| Compound | Space group | System | observed | Functional | Remark | Calculated min. direct gap [eV] |
|---|---|---|---|---|---|---|
| N4 Sn3 | R3̄m, rhombohedral | - | N4 Sn3 (γ, spinel, Fd-3m): band gap = 1.6 eV (direct, approximate) | AM05 | doubtful: the gap is so narrow that the bands may be crossed or inverted | 0.027 |
| tetragonal Cu₂HgI₄ | - | -3% uniaxial strain parallel to [001] | Cu2HgI4 (I-42m): band gap = 1.96 eV (film, optical measurement) | RS-DDH | - | 2.108 |